## AuGaTe2 (gold gallium telluride) (P-6m2)
PBE+D3 results
density of states within about 0.4 eV of the Fermi level: 0.478 states/eV per atom

## Al2 Ge2 Te5 (P-3m1)
RPBE results
remark: doubtful
density of states within about 0.2 eV of the Fermi level: 0.129 states/eV per atom

## RuCo2NiSi8 (R3m), -1% biaxial strain in the (10-10) plane
DFT-PBE results
density of states within about 0.4 eV of the Fermi level: 0.324 states/eV per atom
energy relative to the unstrained cell: 2.085 meV/atom
mean in-plane stress, positive in tension: -2.402 GPa

## K5AgSe3 (potassium silver selenide) (P-62m)
DFT-PBEsol results
mean electron effective mass: 0.26 m_e

## D03 Fe3Ga
DFT-PBEsol results
density: 8.654 g/cm³
mean distance to the nearest neighbour: 2.454 Å
lattice constant a: 5.668 Å
mean distance from the Fe site to its 8 nearest neighbours: 2.454 Å
lab value: a = 5.812 Å

## MgZn4O5 (C2/m), -1% biaxial strain in the (001) plane
DFT-PBEsol results
energy relative to the unstrained cell: 1.738 meV/atom
mean in-plane stress, positive in tension: -2.924 GPa

## Cd5S2SeTe2 (I-4m2), +1.2% uniaxial strain along [001]
Stillinger-Weber (force field) results
energy relative to the unstrained cell: 0.733 meV/atom
uniaxial stress, positive in tension: 0.684 GPa

## Al2 As1 P1 (R3m)
DFT-PBEsol results
mean electron effective mass: 0.32 m_e

## C2 Si1 Zr1 (P3m1)
DFT (r2SCAN) results
hole mass (harmonic mean over directions): 0.820 m_e

## As2 Cd1 O6 (P-31m)
PET-OMat-S (machine-learned potential) results
volume: 12 Å³/atom
lab value: volume 10.91 Å³/atom (293 K, diffraction)

## rock-salt SrSe (Fm-3m), +3% (001) biaxial strain, out-of-plane dimension fixed
DFT-PBEsol results
calculated band gap: 2.1 eV
lab value: unstrained SrSe (NaCl type, Fm-3m): band gap 3.81 eV (single crystal, 2 K, indirect, X conduction band to Γ valence band)

## InP (indium phosphide)
DFT-PBEsol results
lattice constant a: 5.874 Å
density: 4.779 g/cm³
mean distance to the nearest neighbour: 2.543 Å
lab value: a = 5.87 Å (cubic, single crystal), density 4787 kg/m³ (cubic -43m)

## NiFe (R-3m), +0.5% uniaxial strain along [0001]
DFT-PBEsol results
mean transverse strain: -0.104 %

## CdHgSTe (R3m), at 1 GPa
Stillinger-Weber (force field) results
lowest optical phonon at the zone centre (negative if imaginary): 56.03 cm⁻¹

## Ge1 Sb1 Sc1 Te4, ultrathin sheet
DFT (LDA) results
remark: doubtful
ionization energy: 6.0 eV

## ScGa2AlN4 (scandium gallium aluminum nitride) (P-42m)
DFT-PBE results
volume: 12 Å³/atom

## ZrTiSn2S8 (zirconium titanium tin sulfide) (C2/m)
BLYP results
calculated smallest direct gap: 0.174 eV

## 1T-HfS2 (P-3m1), +3% biaxial strain in the (0001) plane
PBE+D3(BJ) results
remark: without LO-TO splitting
highest zone-center phonon frequency: 318 cm-1
lab value: unstrained HfS2 (P-3m1): highest zone-centre phonon 336 cm⁻¹ (single crystal, Raman scattering)

## As1 Ga4 P1 Sb2 (P-4m2)
MACE-MPA-0+D3(BJ) (machine-learned potential) results
volume: 25 Å³/atom

## zinc-blende CdS (F-43m)
r²SCAN0 results
calculated band gap: 3.1 eV
lab value: band gap 2.42 eV (sphalerite, 298 K)

## O6 Re1 Se1 (P6/mmm), at 1.5 GPa
SevenNet-l3i5 (machine-learned potential) results
volume: 14 Å³/atom

## CuCoTiO4 (Imma)
DFT-PBEsol results
longest distance from Ti to its first shell of neighbours: 1.978 Å

## W-Ta-Fe compound W3TaFe8 (P3m1)
DFT (r2SCAN) results
remark: doubtful: it includes the strain energy of another functional's geometry
formation energy: 0.1 eV/atom

## Ge1 Ni3 Pd1 Si3 (Pm)
DFT-PBE results
mean distance from the Pd site to its 10 nearest neighbours: 2.620 Å

## cubic BAs (F-43m)
GFN1-xTB (tight binding) results
calculated smallest direct gap: 3.498 eV
lab value: smallest direct gap 4.12 eV (298 K, ellipsometry)

## Pd2 Se1 Te1 (P-6m2), +1% isotropic strain within the (0001) plane
PBE+SOC results
density of states within about 0.2 eV of the Fermi level: 0.567 states/eV per atom

## Zn2SnSiO6 (R3), +1.6% biaxial strain in the (0001) plane
DFT-PBEsol results
lattice constant a: 5.159 Å
lattice constant c: 13.54 Å
density: 5.965 g/cm³
mean distance to the nearest neighbour: 1.888 Å
shortest distance from O to its first shell of neighbours: 1.797 Å
longest distance from O to its first shell of neighbours: 2.057 Å

## H2 Mo1 O6 Zr1 (R-3)
HSE06@PBE results
calculated band gap: 3.2 eV

## Ge1 N2 S1 Sr6 (P4/mmm)
DFT-PBEsol results
remark: without LO-TO splitting
highest zone-center phonon frequency: 426 cm-1

## Fe-Co-Pd compound FeCo2Pd (P-6m2)
LAK results
net magnetic moment: 1.7 μB/atom

## Ga2AlPAs2 (P3m1)
DFT-PBE results
hole mass (harmonic mean over directions): 0.130 m_e
shear modulus (Hill average): 43.34 GPa
Young's modulus (Hill average): 107.3 GPa
elastic constant C11: 134.2 GPa
elastic constant C12: 40.16 GPa

## NbMoS4 (niobium molybdenum sulfide) (P-3m1)
DFT-PBEsol results
remark: doubtful: it includes the strain energy of another functional's geometry
formation energy: -1.2 eV/atom